First-principles data

[DFT-HSE06] HfWSi (Pnma): density of states within about 0.4 eV of the Fermi level = 0.315 states/eV per atom
[DFT (LDA)] Ti2PtNiSi2 (R3m), neutral Pt on the Ti site (Pt(Ti)) (10-fold site), 24-atom host supercell, chemical potentials taken from the elemental phases (remark: doubtful: it includes the strain energy of another functional's geometry): formation energy = 3.5 eV
[DFT-r2SCAN] CsGaBr4 (Pnma): lattice constant a = 12.32 Å, lattice constant b = 7.524 Å, lattice constant c = 10.10 Å, density = 3.706 g/cm³, mean distance to the nearest neighbour = 2.575 Å, shortest distance between two atoms = 2.326 Å
[r²SCAN+rVV10] (100) ordered Mg0.5Zn0.5O surface (P4/nmm), d_slab = 7.5 Å: ionization potential = 4.6 eV
[MACE-MPA-0 (machine-learned potential)] Ba2PtPdGa6 (R-3m), Hg dopant on a Ga site (Hg(Ga)), 1/18 substitution: substitution energy = 0.3 eV
[DFT-PBEsol] (110) Pd2AgSn surface (Fm-3m), d_slab = 9.0 Å: work function = 4.8 eV
[DFT-PBEsol] Pb5CdS6 (C2/m): bulk modulus = 61 GPa
[DFT-HSE06] LaLuCu2O2Se2 (P4mm), neutral La vacancy (V(La)), 32-atom host supercell, chemical potentials taken from the elemental phases (remark: doubtful: it includes the strain energy of another functional's geometry): formation energy = 9.9 eV
[DFT-r2SCAN] Ba2TiSnO6 (Fm-3m), neutral H interstitial, 40-atom cell: largest shift of a host atom = 0.186 Å
[MACE-MPA-0 (machine-learned potential)] W2VSnS8 (Imm2), neutral vanadium on the W site, 24-atom host supercell, chemical potentials taken from the elemental phases (remark: doubtful: it includes the strain energy of another functional's geometry): formation energy = -0.2 eV
[DFT-PBEsol] Ir6NiGa5, thin (001)-oriented layer, approximately 13 Å thick, {110} in cubic notation, with aluminum replacing the outermost gallium: density of states within about 0.2 eV of the Fermi level = 0.644 states/eV per atom, spin polarisation near the Fermi level = -8.45 %, largest spin moment on one atom = 0.370 μB
[DFT (LDA)] ScSnTe (P4/nmm): lowest optical phonon at the zone centre (negative if imaginary) = 41.31 cm⁻¹
[DFT-HSE06] Fe3AlGe, thin (10-11)-oriented layer, roughly 8 angstroms thick, using the ordered phase's crystallographic axes, outermost aluminum atoms replaced by indium (remark: doubtful): work function = 4.6 eV
[DFT-HSE06] Pt6PdSn (P4/mmm), Cd dopant on a Sn site (Cd(Sn)), 1/4 substitution: density of states within about 0.4 eV of the Fermi level = 0.734 states/eV per atom
[MACE-MPA-0 (machine-learned potential)] beta-cristobalite SiO2 (I-42d): bulk modulus = 25 GPa [observed: SiO2 (rutile type, P42/mnm): bulk modulus 306 GPa (single crystal, Brillouin scattering)]
[r²SCAN+D3(BJ)-ATM] TaRe3S4Te4 (R3m), As dopant on a Te site (As(Te)) (next to 3 Re), 1/16 substitution: density of states within about 0.4 eV of the Fermi level = 0.392 states/eV per atom
[DFT-r2SCAN] YTaGe (P4/nmm), Sb dopant on a Ge site (Sb(Ge)), 1/8 substitution: substitution energy = 0.1 eV
[r²SCAN+rVV10] ordered RbI0.25Cl1.75 (Amm2): formation energy = -1.5 eV per atom
[DFT-HSE06] CuAlSTe (Cc): lattice constant a = 8.050 Å, lattice constant b = 8.050 Å, lattice constant c = 6.814 Å, density = 4.579 g/cm³, mean distance to the nearest neighbour = 2.377 Å, β of the conventional cell = 124.7 °
[SCAN+rVV10] CrIn2SbO8 (Cmmm) (remark: doubtful): theoretical widest gap near the Fermi level = 0.309 eV
[HISS] (001) trirutile-type Li2GeF6 surface, d_slab = 8.8 Å (remark: doubtful: it includes the strain energy of another functional's geometry): surface energy = 0.3 J/m²
[GAM] Ti2TaIr, (110) film, about 9 Å thick: density of states within about 0.2 eV of the Fermi level = 0.969 states/eV per atom
[rVV10] AgBrCl (Cm): bulk modulus = 26 GPa
[DD-r²SCANH] Ge2N2O (Cmc21), Si dopant on a Ge site (Si(Ge)), 1/16 substitution: theoretical widest gap near the Fermi level = 5.693 eV, theoretical gap between filled and empty levels = 5.693 eV
[DFT-r2SCAN] HfTa2NbC4 (Pmm2), Zr dopant on a Ta site (Zr(Ta)) (site 2 of 2), 1/8 substitution: lattice constant a = 3.194 Å, lattice constant b = 4.520 Å, lattice constant c = 6.406 Å, mean distance from the doped site to its 6 nearest neighbours = 2.294 Å, change in volume per atom = 0.945 %
[rSCAN] BiSbSeTe2 (R3m), sheet, 2 layers (remark: doubtful): ionization potential = 5.2 eV
[DFT-r2SCAN] (101) Hf5CuZn4 surface (P4/mmm), d_slab = 9.5 Å: work function = 4.1 eV
[DFT-r2SCAN] KAlC2O6 (R-3), neutral Al vacancy (V(Al)), supercell of 40 atoms: net spin moment of the cell = 3 μB, largest spin moment on one atom = 0.219 μB
[N12-SX] orthorhombic LaTaO4: theoretical smallest direct gap = 5.371 eV
[MACE-MPA-0 (machine-learned potential)] SrPt2ZnIn (I-4m2), Cd dopant on a Zn site (Cd(Zn)), 1/5 substitution: substitution energy = 0.2 eV
[DFT-r2SCAN] NiTeS2 (R-3m): density of states within about 0.4 eV of the Fermi level = 0.700 states/eV per atom
[DFT-r2SCAN] CrSi4P4 (P1), neutral Si vacancy (site 4 of 4), 36-atom cell: density of states within about 0.4 eV of the Fermi level = 0.136 states/eV per atom, spin polarisation near the Fermi level = -49.28 %, net spin moment of the cell = 11.99 μB, largest spin moment on one atom = 3.290 μB